Within DFT-r2SCAN, Rh5Pb in R32 is found to have an elastic tensor component C33 of 344.8 GPa, an elastic tensor component C44 of 37.37 GPa, a ν_VRH of 0.384, an isotropic aggregate V_P of 4.742 km s⁻¹, a polycrystalline transverse sound velocity of 2.057 km s⁻¹ and a θ_D from the mean sound velocity of 279.6 K.
In3GaP3As in Pm (-0.75% biaxial strain in the (001) plane) was studied in r2SCAN50, where its computed E_g equals 3.48 eV.
Within DFT-r2SCAN, Rb2Cd2F4BrCl in I4mm is found to have a relative permittivity ε_r (electronic contribution, averaged over directions) of 2.441, a direction-averaged n(0) of 1.562 and an optical birefringence (extraordinary minus ordinary) of 0.054.
Within r2SCAN+rVV10, RbAg2AuS2 in C2/m (-0.8% biaxial strain in the (010) plane) is found to have a cell volume per atom of 26.2 Å³/atom.
Rb2ZrCl4Br2 in I4/mmm (on the lattice of Rb2TiCl4Br2) was studied in DFT-PBEsol (remark: without LO-TO splitting), where its highest optical phonon frequency at Γ equals 315 cm⁻¹.
Within r2SCAN+D3(BJ), SrLaAgSe3 in Cmcm is found to have a formation energy from the elements of -1.81 eV per atom.
CdHg2Zn2Te5 in R3m was studied in DFT-HSE06, where its computed E_g equals 0.75 eV.
Within DFT-HSE06, KSbS2 in C2/c (-0.75% uniaxial strain along [010]) is found to have a computed smallest direct gap of 2.321 eV. Experiment gives unstrained KSbS2 (C2/c) a band gap of 1.67 eV (polycrystal, 300 K, database entry flagged as not calculated).